First-principles data

Task: estimate the LDA result for BiSbSe2Te (R3m) (remark: without LO-TO splitting).
Answer: ω_max(Γ) 186 cm^-1
When it is measured, the highest zone-centre phonon is 186.6 cm⁻¹ (5 K, polarised Raman scattering).

Task: estimate the BLYP result for Cs2MnSnTe4 (Fddd) (+1.2% [010] uniaxial strain).
Answer: net magnetization 0.6 μB per atom

Q: What does PBE give for cubic Laves phase MgZn2?
A: The frequency of the lowest Γ-point optical mode (negative values denote imaginary frequencies) is 70.11 cm^-1.

Q: What does HSE06@PBE give for Pb3S2Se (P-3m1)?
A: The calculated band-gap energy is 0.6 eV.